Benchmark for Cs3Cr2Br9 (P63/mmc)

Volume. In the lab it is 32.60 Å³/atom (diffraction). Calculations give 34.17 Å³/atom with r²SCAN and 32.29 Å³/atom with r2SCAN+U+rVV10.